Calculated properties

Experimentally, Ga2S3 (β) has a density of 3.63 g/cm³ (300 K). With GGA-PBE, we obtain for Ga2S3 (R-3c) a mass density of 4.180 g/cm3, a ⟨dNN⟩ of 2.415 angstrom, a lattice constant a of 6.210 angstrom, a lattice constant c of 16.82 angstrom and an average distance from Ga to its 6 nearest neighbors of 2.491 angstrom.

Experiment gives LaOCl (P4/nmm) a volume of 19.47 Å³/atom (293 K, diffraction). Calculations on tetragonal LaOCl (P4/nmm) with r2SCAN meta-GGA yield a volume of 19.6 Å^3/atom.

Calculations on the (001) surface of BiSeCl (Pnma) (11.2 Å film) with GGA-PBEsol yield an E_vac − E_CBM of 4.31 eV.

Calculations on the (11-20) surface of TaWN2 (P3m1) (7.7 Å film) with GGA-PBE yield a surface energy γ of 1.16 J/m2.

With SevenNet-0 (machine-learned potential), we obtain for hexagonal CdTe(10-10) surface (7.9 Å thick) a surface energy γ of 0.15 J/m2.

With GGA-PBE, we obtain for NbTiO4(100) surface (I-4m2) (5.9 Å thick) a D(E) averaged from about 0.2 eV below to about 0.2 eV above EF of 0.339 states/eV per atom, a spin polarization P close to the Fermi level of 24.82 % and a maximum atom-resolved spin moment of 0.240 μB.

Calculations on Mg2CdZn3O6 (C2) with GGA-PBE yield a hole conductivity effective mass (directional harmonic mean) of 0.660 m₀, a polycrystalline shear modulus in the Voigt-Reuss-Hill approximation of 37.55 GPa, a Hill Young's modulus EH of 101.7 GPa, a highest Γ-point phonon frequency of the simulation cell of 528.0 cm-1, a mixing energy relative to CdZnO2 and MgZnO2 in the P-4m2 structure of 3.357 meV atom⁻¹ and a polycrystalline Poisson's ratio ν (Hill average) of 0.354.

Calculations on a neutral vacant selenium site (site 6 of 7) in Ga8Se7S (P1) (32-atom supercell) with HSE06@PBE yield a calculated E_LUMO − E_HOMO of 0.683 eV.